First-principles data

According to vdW-DF-cx, W2N3 (tungsten nitride) [P6_3/mmc] has a cell volume per atom of 11 Å3/atom.

At the r2SCAN+rVV10 level, 24R-SiC [R3m] shows a cell volume per atom of 10 Å3/atom. Experimentally, SiC (R3m) has a volume of 10.37 Å³/atom (24-layer polytype, diffraction).

At the r2SCAN level, Heusler Co2VAl shows a cell volume per atom of 12 Å3/atom.

According to r2SCAN, Y2Cu2Ge3 (yttrium copper germanide) [Cmcm] has a cell volume per atom of 18 Å3/atom.